Simulation summary

compound  symmetry  system  measured  theory  remark  largest spin moment on one atom [μB]
InFe3O6  R3, No. 146  -  -  PBEsol+U  -  4.219
Rb2AgVO4  Cmc21  -  -  PBE+U  -  0.000
TiVO4  Cm, No. 8  -  -  PBE  -  0.719
Li4CuCoO4  P2/m, No. 10  +1% biaxial strain in the (001) plane  -  RPBE  -  1.076
BaSrNiWO6  F-43m  -  -  PBEsol  -  1.577
Ba2CrAsO6  Fm-3m, No. 225  -  -  r2SCAN  -  2.820
BaMn2Bi2  I4/mmm, No. 139  +3.6% biaxial strain in the (100) plane  unstrained BaMn2Bi2 (ThCr2Si2-type, I4/mmm): ordered moment = 3.83 μB (single crystal, for Mn, 4 K, single-crystal neutron diffraction)  r2SCAN  -  4.163
GeCr2SiS6  R3  -  -  HSE06  not the ground state  3.156
Na4CuCrF8  P4/mmm, No. 123  -  -  r2SCAN  -  3.550
Mn5O8  C2/m  -  ordered moment = 3.8 μB (for Mn, 9 K, neutron powder diffraction)  HSEsol  -  4.382
InCo3Ga2O9  Cmcm, No. 63  -  -  r2SCAN  -  2.820
MgFe2O4  I4_1/amd, No. 141  -  MgFe2O4 (spinel, Fd-3m): ordered moment = 2.48 μB (for Fe, Fe3+ on octahedral B site, 14 mol% Mg on A sites, neutron diffraction)  PBEsol+U  -  4.368
Na2NiSbF7  Imma  -  -  PBE+U  -  1.830
Rb2CuCl4  Cmce, No. 64  -  -  vdW-DF-cx  -  0.453
O'3-NaNiO2  C2/m, No. 12  -  ordered moment = 1 μB (monoclinic Jahn-Teller distorted layered structure, powder, for Ni, neutron diffraction)  SCAN  -  0.903
tetragonal Tl2Ba2CuO6  -  -  -  PBE  -  0.003
RbCaV3O9  P-6c2, No. 188  -  -  r2SCAN  -  0.000
CdNiCl4  C2/m, No. 12  -1.2% uniaxial strain along [010]  -  r²SCAN+rVV10  -  1.621
WMo2ReSe8  P-6m2, No. 187  -  -  PBE+D3(BJ)  -  0.000
RbMn4VO7  Cmc2_1, No. 36  -  -  r2SCAN  -  4.360
LiMnSnO4  Pmc2_1, No. 26  spins alternating (001) planes  -  PW91  -  3.551
Rb4NiSi2O7  P-1, No. 2  -  -  PBE+U  -  1.740
Gd3Au6Sn3Si2  Pmmn, No. 59  -  -  PBE+U  -  6.960
Ta3VO8  Immm, No. 71  at 20 GPa  -  PBEsol  doubtful  1.807